DFT results

We ran r²SCAN on rhombohedral Sr₂SbI (space group R-3m, No. 166) and found that its hole effective mass (harmonic mean over directions) is 0.585 m0, its G_Hill is 14.57 GPa, its Young's modulus (Voigt–Reuss–Hill average) is 36.35 GPa, its c11 is 48.75 GPa and its c12 is 15.17 GPa. We ran PBEsol on tetragonal WMoTiO₉ (space group P4mm, No. 99) and found that its enthalpy of formation is -1.95 eV per atom. When hexagonal BaGe₅ (space group P6/mmm, No. 191) is calculated with HSE06, the calculated band-gap energy is 0.00 eV. We ran AK13 on tetragonal Ba₄Sb₂S (space group I4/mmm, No. 139) and found that its calculated smallest valence-to-conduction band gap at the same k-point is 1.751 eV. We ran rev-vdW-DF2 on GaSCl (space group Amm2) and found that its calculated band-gap energy is 2.28 eV. We ran MEAM (force field) on cubic NiCr₃ (space group Pm-3n, No. 223) and found that its softest optical mode frequency at q = 0 (negative if unstable) is 135.3 cm-1. When Ag2CO3 (space group P21/m) (-0.75% uniaxial strain along [100]) is calculated with PBEsol, the V/N is 12.3 Å^3/atom. As measured, unstrained Ag2CO3 (P21/m) has a volume of 12.57 Å³/atom (diffraction). We ran r2SCAN+SOC on trigonal ordered Mg₀.₅Cd₀.₅Se (space group P-3m1, No. 164) and found that its V/N is 21.9 Å^3/atom.